r²SCAN predicts that orthorhombic SmPd5Au4 in Cmmm (remark: 4f moments left out) has a net magnetic moment μ of 0.0 Bohr magnetons per atom.
r²SCAN predicts that YCrO4 in I41/a has an E_form of -2.8 eV atom⁻¹.
r²SCAN predicts that FeSi in Pm-3m has a G of 139 GPa and an elastic modulus (E) of 355 GPa. Experiment gives FeSi (P213) a shear modulus of 116.5 GPa (ultrasonic interferometry with synchrotron X-rays) and a Young's modulus of 310 GPa.
r²SCAN predicts that tetragonal Lu5Zr3Co16 in P-4m2 has a mean atomic volume of 14 Å3/atom.
r2SCAN+rVV10 predicts that orthorhombic Sm11Ni4In9 in Cmmm has a G of 36 GPa and an elastic modulus (E) of 92 GPa.
r2SCAN+rVV10 predicts that CuAsTeSe in P21/m has an E_form of 0.0 eV atom⁻¹.
HSE06 predicts that monoclinic Mg2Si5O12 in P2/c has a calculated E_gap of 7.0 eV.
r²SCAN predicts that monoclinic HfZrO3S in P2_1/c has a calculated E_gap of 2.4 eV.